DFT results

1. C8H6S2 [P21/c]: r2SCAN+D4 cell volume per atom 11.5 Å³/atom; vs measured: volume = 11.96 Å³/atom (173 K, diffraction)
2. AgAuSn4 [C2/m, monoclinic]: GGA-PBEsol cell volume per atom 23.7 Å³/atom
3. Hf2MoSe8Zr [C2/m, monoclinic]: r2SCAN+rVV10 (remark: doubtful: the cell isn't fully relaxed) cell volume per atom 24.6 Å³/atom
4. Ag3CuSe2 [R32, rhombohedral], -1% isotropic strain within the (11-20) plane: GGA-PBEsol cell volume per atom 20.2 Å³/atom
5. AgAl2CuTe4 [P1, triclinic]: HSE cell volume per atom 29.3 Å³/atom
6. Al4Co2Cu [C2/m, monoclinic]: r²SCAN cell volume per atom 13.5 Å³/atom
7. AsBe2P3Si2 [Pm, monoclinic], ordered, space group P1, 50% unlike pairs: GGA-PBEsol cell volume per atom 17.1 Å³/atom
8. CdHg3S2Te3Zn [Pm, monoclinic], +1% isotropic strain within the (001) plane: r²SCAN cell volume per atom 30.4 Å³/atom
9. BePb2SnTe4 [P2/m, monoclinic]: r²SCAN cell volume per atom 30.3 Å³/atom
10. RbLi2AsCl6 [R-3]: GGA-PBEsol cell volume per atom 26.8 Å³/atom
11. GeO8Sn2Zn2 [C2/m, monoclinic]: r²SCAN cell volume per atom 12.5 Å³/atom
12. Ca2Ir3Sn [R-3m, rhombohedral]: MACE-MPA-0 (machine-learned potential) cell volume per atom 19.4 Å³/atom
13. Al2Mg2Se5 [P-3m1, trigonal]: r2SCAN+D3(BJ) cell volume per atom 22.9 Å³/atom
14. NbSe4W [Pm, monoclinic]: rVV10 cell volume per atom 22.0 Å³/atom
15. C3Nb2Ti2 [R-3m, rhombohedral]: GGA-PBEsol cell volume per atom 11.8 Å³/atom
16. AgTiZn6 [P4/mmm, tetragonal]: GGA-PBEsol cell volume per atom 14.4 Å³/atom
17. HfZrGeO6 [P3m1]: MACE-MPA-0 (machine-learned potential) cell volume per atom 10.5 Å³/atom
18. magnesium cyanamide [R-3m, rhombohedral]: vdW-DF-cx cell volume per atom 11.1 Å³/atom
19. C6H8B2O4 [P-1, triclinic], +2.4% isotropic strain within the (010) plane: HSE06+D3 cell volume per atom 9.1 Å³/atom; vs measured: unstrained C6H8B2O4 (P-1): volume = 9.30 Å³/atom (293 K, diffraction)
20. Ir4Ni5 [I4/mmm, tetragonal]: GGA-PBEsol cell volume per atom 12.4 Å³/atom
21. IrO6Sr2Zr [C2/m, monoclinic], at p = 6 GPa: GGA-PBEsol cell volume per atom 12.5 Å³/atom
22. Se5TeTi2Zr [P3m1, trigonal], -3% isotropic strain within the (0001) plane: r2SCAN+rVV10 cell volume per atom 23.2 Å³/atom
23. CdPbSe4Sn2 [P-1, triclinic]: r²SCAN cell volume per atom 26.7 Å³/atom
24. Zr3GeO8 [I-42m], +0.8% uniaxial strain along [001]: rigid-ion Morse (force field) cell volume per atom 11.1 Å³/atom; vs measured: unstrained Zr3GeO8 (I-42m): volume = 10.91 Å³/atom (diffraction)